Sb1 Sc1 Zn1 in F-43m; LDA (VWN); density of states within about 0.2 eV of the Fermi level 0.739 states/eV per atom; mean Fermi velocity 4.788 10⁵ m/s
C1 Nb1 Ta1 in P3m1; DFT (r2SCAN); density of states within about 0.2 eV of the Fermi level 0.244 states/eV per atom; mean Fermi velocity 4.150 10⁵ m/s; Drude plasma energy (mean over directions) 3.356 eV; Drude plasma energy (in the basal plane) 3.237 eV; Drude plasma energy (along c) 3.583 eV; resistivity times mean free path, ρλ (mean over directions) 24.39 10⁻¹⁶ Ω m²
In1 Rh2 Ti1 in Fm-3m, constrained to the TiCu2In lattice; DFT-PBEsol; density of states within about 0.2 eV of the Fermi level 0.881 states/eV per atom; mean Fermi velocity 2.521 10⁵ m/s
AlCu in R-3m; DFT-PBEsol; density of states within about 0.2 eV of the Fermi level 0.311 states/eV per atom; mean Fermi velocity 9.468 10⁵ m/s; Drude plasma energy (mean over directions) 8.329 eV; Drude plasma energy (in the basal plane) 8.695 eV; Drude plasma energy (along c) 7.543 eV; resistivity times mean free path, ρλ (mean over directions) 7.474 10⁻¹⁶ Ω m²
C2 Hf1 Mo1 V1 in R3m, constrained to the TiVMoC2 lattice; DFT-PBE; density of states within about 0.2 eV of the Fermi level 0.316 states/eV per atom
Pt in Fm-3m; DFT (r2SCAN); density of states within about 0.2 eV of the Fermi level 1.741 states/eV per atom; mean Fermi velocity 4.296 10⁵ m/s; Drude plasma energy (mean over directions) 8.848 eV; resistivity times mean free path, ρλ (mean over directions) 3.604 10⁻¹⁶ Ω m² [measured: plasma energy 5.1 eV]
hexagonal close-packed Y; DFT-PBE; density of states within about 0.2 eV of the Fermi level 1.991 states/eV per atom; mean Fermi velocity 2.565 10⁵ m/s
D022 TaAl3 in I4/mmm, at 3 GPa; DFT-PBEsol; density of states within about 0.2 eV of the Fermi level 0.150 states/eV per atom; Drude plasma energy (mean over directions) 1.986 eV; Drude plasma energy (in the basal plane) 1.940 eV; Drude plasma energy (along c) 2.073 eV; resistivity times mean free path, ρλ (mean over directions) 52.02 10⁻¹⁶ Ω m²; resistivity times mean free path, ρλ (in the basal plane) 58.31 10⁻¹⁶ Ω m²
Ca1 H1 Sc1 Si1 in P-6m2; DFT-PBE; density of states within about 0.2 eV of the Fermi level 0.126 states/eV per atom
Cu1 Rh1 Ti1 W1 in P4mm; r²SCAN+SOC; density of states within about 0.2 eV of the Fermi level 0.680 states/eV per atom; mean Fermi velocity 2.712 10⁵ m/s
tetragonal YC2; DFT (r2SCAN); density of states within about 0.2 eV of the Fermi level 0.243 states/eV per atom; mean Fermi velocity 9.644 10⁵ m/s; Drude plasma energy (mean over directions) 7.004 eV; Drude plasma energy (in the basal plane) 6.431 eV; Drude plasma energy (along c) 8.028 eV; resistivity times mean free path, ρλ (mean over directions) 10.52 10⁻¹⁶ Ω m²
AlB2-type MgB2 in P6/mmm; WC; density of states within about 0.2 eV of the Fermi level 0.236 states/eV per atom; mean Fermi velocity 8.339 10⁵ m/s
Ca1 Hg2 in P6/mmm; DFT (r2SCAN); density of states within about 0.2 eV of the Fermi level 0.450 states/eV per atom; mean Fermi velocity 6.496 10⁵ m/s
D022 TiAl3 in I4/mmm, at p = 3 GPa; WC; density of states within about 0.2 eV of the Fermi level 0.422 states/eV per atom; mean Fermi velocity 4.684 10⁵ m/s
Ga-I, [100] axis strained by +1%, remaining dimensions unchanged; DFT (r2SCAN); density of states within about 0.2 eV of the Fermi level 0.170 states/eV per atom; mean Fermi velocity 8.120 10⁵ m/s; Drude plasma energy (mean over directions) 5.709 eV; resistivity times mean free path, ρλ (mean over directions) 18.65 10⁻¹⁶ Ω m²; uniaxial stress, positive in tension 0.869 GPa
cubic ZrAl3; PW91; density of states within about 0.2 eV of the Fermi level 0.459 states/eV per atom
B11 ZrAg in P4/nmm; DFT (LDA); density of states within about 0.2 eV of the Fermi level 0.547 states/eV per atom; mean Fermi velocity 4.950 10⁵ m/s
Cu1 Ni1 Ti1 W1 in F-43m, constrained to the TiWMoNi lattice; DFT-PBE; density of states within about 0.2 eV of the Fermi level 1.361 states/eV per atom; mean Fermi velocity 1.969 10⁵ m/s; spin polarisation near the Fermi level -10.86 %; largest spin moment on one atom 0.259 μB
gamma-TiAl in P4/mmm, [110] axis strained by +2%, remaining dimensions unchanged; DFT-PBEsol; density of states within about 0.2 eV of the Fermi level 0.911 states/eV per atom; mean Fermi velocity 3.693 10⁵ m/s; Drude plasma energy (mean over directions) 4.840 eV; resistivity times mean free path, ρλ (mean over directions) 8.795 10⁻¹⁶ Ω m²; energy relative to the unstrained cell 3.686 meV/atom; uniaxial stress, positive in tension 3.554 GPa
Be in P63/mmc, uniaxial strain ∥ [0001]: -1.2%; DFT (r2SCAN); density of states within about 0.2 eV of the Fermi level 0.059 states/eV per atom; Drude plasma energy (mean over directions) 6.072 eV; Drude plasma energy (in the basal plane) 6.528 eV; Drude plasma energy (along c) 5.036 eV; resistivity times mean free path, ρλ (mean over directions) 18.12 10⁻¹⁶ Ω m²; resistivity times mean free path, ρλ (in the basal plane) 16.08 10⁻¹⁶ Ω m²
Os in P63/mmc; DFT-PBEsol; density of states within about 0.2 eV of the Fermi level 0.578 states/eV per atom; mean Fermi velocity 7.905 10⁵ m/s; shear modulus (Hill average) 281.1 GPa; Young's modulus (Hill average) 696.5 GPa; elastic constant C11 801.9 GPa; elastic constant C12 252.0 GPa [measured: shear modulus 275.2 GPa (single crystal, Hill average of measured single-crystal constants), Young's modulus 675.2 GPa (single crystal, Hill average of measured single-crystal constants), C11 749.5 GPa (single crystal, 300 K), C12 229.9 GPa (single crystal, 300 K)]
BaZn in Pm-3m, on the lattice of BaHg; DFT (LDA); density of states within about 0.2 eV of the Fermi level 0.759 states/eV per atom; mean Fermi velocity 6.204 10⁵ m/s
SrCd2Si2 in I4/mmm, on the lattice of SrCd2Ge2; DFT (r2SCAN); density of states within about 0.2 eV of the Fermi level 0.400 states/eV per atom
face-centered cubic Pd, at p = 4 GPa; DFT-PBEsol; density of states within about 0.2 eV of the Fermi level 2.075 states/eV per atom; mean Fermi velocity 3.024 10⁵ m/s; shear modulus (Hill average) 57.87 GPa; Young's modulus (Hill average) 159.9 GPa; elastic constant C11 269.9 GPa; elastic constant C12 202.8 GPa [measured: Pd (Fm-3m) at ambient pressure: shear modulus 43 GPa (polycrystal, coarse-grained, fully dense), Young's modulus 117 GPa (99.5% purity), C11 227.1 GPa (single crystal, 300 K); Pd (fcc, Fm-3m) at ambient pressure: C12 176.1 GPa]
shandite-type Ni3Sn2S2 in R-3m, +1.2% uniaxial strain along [0001]; DFT-PBEsol; density of states within about 0.2 eV of the Fermi level 0.530 states/eV per atom; energy relative to the unstrained cell 1.066 meV/atom; uniaxial stress, positive in tension 1.664 GPa
Ag1 Al5 Ta2 in P4/mmm; DFT-PBEsol; density of states within about 0.2 eV of the Fermi level 0.579 states/eV per atom; shear modulus (Hill average) 74.43 GPa; Young's modulus (Hill average) 189.0 GPa; elastic constant C11 201.8 GPa; elastic constant C12 130.7 GPa; elastic constant C13 87.09 GPa
B2 CoAl in Pm-3m, [110] axis strained by +2.25%, remaining dimensions unchanged; DFT (r2SCAN); density of states within about 0.2 eV of the Fermi level 0.365 states/eV per atom; Drude plasma energy (mean over directions) 3.738 eV; resistivity times mean free path, ρλ (mean over directions) 20.12 10⁻¹⁶ Ω m²; energy relative to the unstrained cell 6.909 meV/atom; uniaxial stress, positive in tension 8.382 GPa
silver subfluoride (Ag2F), uniaxial strain ∥ [1-100]: +2%; PBE+D3(BJ); density of states within about 0.2 eV of the Fermi level 0.122 states/eV per atom
C1 N1 Nb2 in P-6m2; DFT-PBEsol; density of states within about 0.2 eV of the Fermi level 0.415 states/eV per atom
Na2Zn in I4/mcm; PBEsol+D3(BJ); density of states within about 0.2 eV of the Fermi level 0.361 states/eV per atom
Br2 Hf1 in Fm-3m; DFT-PBEsol; density of states within about 0.2 eV of the Fermi level 1.506 states/eV per atom; Drude plasma energy (mean over directions) 3.145 eV; resistivity times mean free path, ρλ (mean over directions) 11.59 10⁻¹⁶ Ω m²
Co6 Ta1 Ti1 in P-6m2; DFT-PBEsol; density of states within about 0.2 eV of the Fermi level 1.150 states/eV per atom; shear modulus (Hill average) 124.4 GPa; Young's modulus (Hill average) 321.2 GPa; elastic constant C11 422.7 GPa; elastic constant C12 187.4 GPa; elastic constant C13 150.4 GPa